Simulation summary

We ran r²SCAN+U on Cu4O(AsO4)2 (Pnma) and found that its volume per atom is 12.2 A^3/atom. When Cu4O(AsO4)2 (Pnma) is measured, the volume is 12.16 Å³/atom (diffraction).
When the palladium gold antimonide PdAu2Sb6 (P-31m) is calculated with r²SCAN+rVV10, the Im ε_inter at ħω = 3 eV is 11 and the Im ε_inter at ħω = 5 eV is 5.2.
When the cesium mercury gold sulfide CsHgAuS2 (Cmme) is calculated with r²SCAN+rVV10, the m_e*[010] is 0.31 m0, the m_e*[100] is 0.54 m0 and the electron effective mass along [001] is 1.6 m0.
We ran r2SCAN on the scandium tin sulfide Sc2SnS4 (Cmcm) and found that its calculated VBM–CBM gap is 0.74 eV.
When CaMg8Ag4 (I4/mmm) is calculated with r2SCAN, the worst-axis resistivity scaling figure of merit ρ_0 × λ is 15.1 ×10⁻¹⁶ Ω m².
We ran r2SCAN on the Ta-Nb-Co compound Ta3Nb4Co6 (R-3m) and found that its closest Co–Co contact distance is 2.42 Å, its nearest-neighbour Ta–Co distance is 2.53 Å and its closest Nb–Nb contact distance is 2.57 Å.
When Rb2RuBr2F4 (P-1) is calculated with r2SCAN, the unsigned quadrupole coupling constant (QCC) of Ru is 204 MHz, the highest NQR transition frequency for Ru is 60.5 MHz, the electric field gradient (EFG) V_zz at bromine nuclei is 36.0 ×10²¹ V/m², the EFG asymmetry parameter η at the Br site is 0.20, the unsigned quadrupole coupling constant (QCC) of Br is 269 MHz and the highest NQR transition frequency for Br is 135 MHz.
We ran r2SCAN on YbHgPb (P63/mmc) and found that its plasma frequency ω_p is 5.02 eV, its RMS Fermi velocity is 5.98 ×10⁵ m/s, its figure of merit ρ_0λ is 12.6 ×10⁻¹⁶ Ω m², its smallest principal plasma frequency is 5.00 eV, its max. plasma freq. is 5.02 eV and its ρ × λ (best axis) is 11.3 ×10⁻¹⁶ Ω m².
When Ca2PbNpO6 (R3) is calculated with r2SCAN, the n-type DOS effective mass is 29 m0, the CB effective density of states at 300 K is 3.9e+21 cm^-3, the energy distance to the next-lowest conduction band with the same spin orientation is 0.00 eV, the hole effective mass is 19 m0, the valence band DOS mass is 8.9 m0 and the 300 K effective density of valence-band states N_V is 6.6e+20 cm^-3.
We ran r2SCAN on the calcium manganese iridium germanide Ca2MnIr4Ge3 (P-4m2) and found that its mean Bader charge on calcium atoms is 1.44 e, its mean Bader charge on manganese atoms is 0.77 e, its mean Bader charge on iridium atoms is -1.14 e and its mean Bader charge on germanium atoms is 0.30 e.
When NpV2PoO8 (Cm) is calculated with r²SCAN+U, the mean Bader charge on neptunium atoms is 2.36 e, the mean Bader charge on vanadium atoms is 2.16 e, the mean Bader charge on polonium atoms is 2.52 e and the mean Bader charge on oxygen atoms is -1.15 e.
We ran r²SCAN shifted to the HSE06 gap on perovskite NaSbO3 and found that its threshold energy for direct absorption of 1 per micrometer is 3.71 eV, its calculated optical absorption onset relative to E_g is 0.69 eV, its threshold energy for direct absorption of 10 per micrometer is 4.05 eV, its α_dir(589 nm) is 0.00 per μm and its maximum theoretical PV efficiency for a 0.5-micrometer-thick absorber (direct absorption only) is 0.6 %.